According to HSEsol, HgBe4STe4 (R3m, No. 160) has a calculated lowest direct bandgap of 1.167 eV and a harmonic mean of the directional hole effective masses of 0.350 m0.
According to SCAN, Mg4ZnO5 (R-3m) (at 6 GPa) has a calculated lowest direct bandgap of 4.412 eV.
According to HSE06 hybrid DFT, Y2GeO5 (Cmc21, No. 36) (under biaxial strain of +1% in the (001) plane) has a calculated lowest direct bandgap of 3.977 eV.
According to DFT-LDA, NbRuAs (F-43m, No. 216) has a calculated lowest direct bandgap of 1.479 eV.
According to r2SCAN+rVV10, LaCu2InO4 (P-3m1, No. 164) has a calculated lowest direct bandgap of 1.005 eV.
According to evGW@r2SCAN, GaAl3BAs5 (R3m) (on the lattice of InAl3BAs5) has a calculated lowest direct bandgap of 1.086 eV.
At the HSE06 hybrid DFT level, pyrite-type SiO2 (Pa-3, No. 205) shows a calculated lowest direct bandgap of 6.643 eV. When SiO2 (P42/mnm) is measured, the optical gap is 8.75 eV (single crystal, 290 K, optical absorption threshold).
At the DFT (PBEsol) level, B3P2Sb (P3m1, No. 156) (ε_biax = +1.5% in the (0001) plane, all other strains zero) shows a calculated lowest direct bandgap of 1.386 eV.